Calculated properties

Q: What does DFT-HSE06 give for ferroelectric LiNbO3 (R3c) (at 3 GPa)?
A: The calculated band gap is 5.14 eV.
As measured, LiNbO3 (R3c) at ambient pressure has a band gap of 4.0 eV (approximate value).

Q: What does DFT-HSE06 give for WN$_{2}$ (tungsten dinitride) (P-6m2) (biaxially strained by +2.4% in the (10-10) plane, cell otherwise fixed)?
A: The calculated band gap is 1.40 eV.

Q: What does DFT-HSE06 give for TiRuCN (Pmm2)?
A: The calculated band gap is 0.00 eV.

Q: What does ωB97X give for Pb$_{6}$CdSe$_{7}$ (I4/mmm) (remark: doubtful: the k-mesh, or the interpolation on it, may be too coarse)?
A: The calculated band gap is 7.65 eV.

Q: What does TASK give for AlB2N3 (P3m1)?
A: The calculated band gap is 4.24 eV.

Task: estimate the DFT (LDA) result for SrK$_{2}$S$_{2}$ (P-3m1).
Answer: calculated band gap 2.59 eV

Q: What does DFT (LDA) give for Ba$_{5}$SSe$_{4}$ (Immm) (+2.4% strain along [010], no Poisson relaxation)?
A: The calculated band gap is 2.02 eV.

Q: What does WC give for wurtzite cadmium selenide (P6$_{3}$mc) (uniaxially strained by -0.75% along [11-20])?
A: The calculated band gap is 0.62 eV.
When unstrained CdSe (P63mc) is measured, the band gap is 1.7 eV (300 K).

Q: What does DD-RSH-CAM give for Ba$_{2}$TlInBr$_{5}$Cl (P1)?
A: The calculated band gap is 5.40 eV.

Task: estimate the DFT-PBEsol result for beta-mercury sulfide (+3% isotropic strain within the (001) plane).
Answer: calculated band gap 0.00 eV
In experiments on HgS (F-43m), the optical gap is 0.54 eV (film, absorption edge from transmission and reflection).

Task: estimate the evGW0@r2SCAN result for half-Heusler TiPtGe (F-43m) (+3% biaxial strain in the (110) plane, other dimensions held).
Answer: calculated band gap 1.17 eV

Task: estimate the DFT (LDA) result for α-germanium nitride (uniaxially strained by -2.4% along [11-20]).
Answer: calculated band gap 2.58 eV

Q: What does DFT-HSE06 give for PtSeBr$_{2}$ (P2$_{1}$/m) (in the unit cell of PtTeBr$_{2}$)?
A: The calculated band gap is 1.88 eV.

Task: estimate the DSH result for MgLa$_{2}$SiO$_{6}$ (I4/m).
Answer: calculated band gap 5.97 eV

Task: estimate the GAM result for HfZrNi4B4 (Cmmm) (+2.4% shear strain between [001] and [010]).
Answer: calculated band gap 0.00 eV

Q: What does DFT-PBEsol give for CuAu (Pmma)?
A: The calculated band gap is 0.00 eV.

Task: estimate the DFT-HSE06 result for TiW2N3 (P63mc) (on the lattice of TiNb2N3).
Answer: calculated band gap 0.00 eV

Task: estimate the PBE0 result for SnBi$_{4}$S$_{7}$ (P-3m1) (+2.4% strain along [11-20], no Poisson relaxation).
Answer: calculated band gap 1.57 eV

Q: What does DFT-r2SCAN give for CsRbAuBi (Ama2) (on the lattice of CsKAuBi)?
A: The calculated band gap is 1.27 eV.

Q: What does DD-r2SCANH give for CaLa$_{2}$SnO$_{6}$ (R3)?
A: The calculated band gap is 6.65 eV.

Q: What does AM05 give for Sc6Ga2N (Fm-3m)?
A: The calculated band gap is 0.00 eV.

Task: estimate the DFT-r2SCAN result for K4H2SeSI2 (Pm).
Answer: calculated band gap 3.85 eV

Q: What does DD-RSH-CAM give for Rb$_{2}$ZrCl$_{2}$Br$_{4}$ (C2/m)?
A: The calculated band gap is 5.68 eV.

Q: What does PBE0 give for Ga$_{5}$Al$_{2}$P$_{3}$Sb$_{4}$ (R3m) (under 1.5 GPa)?
A: The calculated band gap is 0.81 eV.